DFT results

Crystal; Symmetry; Method; Result; expt.
K2 Np1 Sb1 Se4; P2/m; r²SCAN+rVV10; "Sb–Se nearest-neighbor distance 2.90 Å; Np–Se nearest-neighbor distance 2.94 Å; K–Se nearest-neighbor distance 3.27 Å"; -
Er1 Pb1 Pd1; P6̄2m; DFT-r2SCAN; atomic volume 22.1 Å3/atom; -
Cl6 Na1 Pu1 Sr1; P3̄1c; r²SCAN+U; "number of electrons in occupied 6d states per Pu atom 1.8; number of electrons in occupied 5f states per Pu atom 5.2; centroid of the occupied Pu 5f PDOS (E_VBM = 0) -0.54 eV; number of electrons in occupied 3p states per Cl atom 5.6; centroid of the occupied Cl 3p PDOS (E_VBM = 0) -2.67 eV"; -
Ir2 Ti1 Zn1; Fm3̄m; DFT-r2SCAN; atomic volume 14.1 Å3/atom; -
WCoB; Pnma; DFT-r2SCAN; "Fermi-level DOS including spin-orbit effects 0.20 per eV per atom; cohesive energy including spin-orbit coupling 6.50 eV per atom"; -
B1 Ba2 Ge1 Pt6; R3̄m; DFT-r2SCAN; Fermi-level DOS including spin-orbit effects 0.25 per eV per atom; -
Ti2Pd3Pt; Cmmm; DFT-r2SCAN; "ρλ along the worst axis 28.5 ×10⁻¹⁶ Ω m²; current spin polarization 2 %"; -
NaMoF6; C2/m; r²SCAN+U; "electric field gradient (EFG) Vzz at sodium nuclei -0.34 ×10²¹ V/m²; asymmetry parameter of the electric field gradient at Na 0.34; Na quadrupolar coupling magnitude 0.856 MHz; highest zero-field quadrupole resonance frequency of the Na nuclei 0.436 MHz; electric field gradient (EFG) Vzz at molybdenum nuclei 17.3 ×10²¹ V/m²; asymmetry parameter of the electric field gradient at Mo 0.12"; -
Ga9 Ir2 Sr3; Immm; DFT-r2SCAN; "unscreened Drude plasma energy 3.28 eV; minimum principal-axis bare plasma energy ħω_p,min 2.32 eV; energy of the lowest plasmon mode 13.41 eV; plasmonic FOM (−Re ε/Im ε) at 633 nm 0.04; solar absorptance of an opaque sample 43 %; fraction of daylight transmitted by a 10-nm-thick film 26 %"; -
C₁₄H₁₄CuN₈O₁₂; P1̄; r²SCAN+rVV10; "Pugh's ductility index (B/G) 2.59; speed of sound (longitudinal) 4.32 km s⁻¹; shear-wave speed cs 2.18 km s⁻¹; average sound velocity 2.45 km s⁻¹; θ_Debye 345 K; lower limit of lattice thermal conductivity 1.1 W/m·K"; -
monoclinic LaSc₃(BO₃)₄; C2/c; DFT-r2SCAN; calculated Eg (direct) 5.02 eV; -
Mg1 O16 P4 Sn2 Sr2 Zn2; P1; DFT-r2SCAN; ΔHf -2.38 eV per atom; -
Li1 Mn2 O4; C2/m; r²SCAN+U; B0 132 GPa; Li1 Mn2 O4 (cubic spinel, Fd-3m): bulk modulus = 119 GPa (powder, 300 K, high-pressure synchrotron XRD)
B2 Gd1 Na3 O6; P2₁/c; DFT-r2SCAN; "hole mass 11° off the a-axis 1.5 m₀; effective mass of holes in the b direction 14 m₀; m* of holes at 11° from the normal to (001) 17 m₀"; -
Ag1 Ce3 K4 S8; R3̄m; r²SCAN+rVV10; magnetic moment at the Ce site 0.40 μ_B; -
La1 Mg1 Sn1; P4/nmm; DFT-r2SCAN; "intensity reflection coefficient at 450 nm 54 %; intensity reflection coefficient at 550 nm 49 %; intensity reflection coefficient at 633 nm 52 %; intensity reflection coefficient at 650 nm 52 %"; -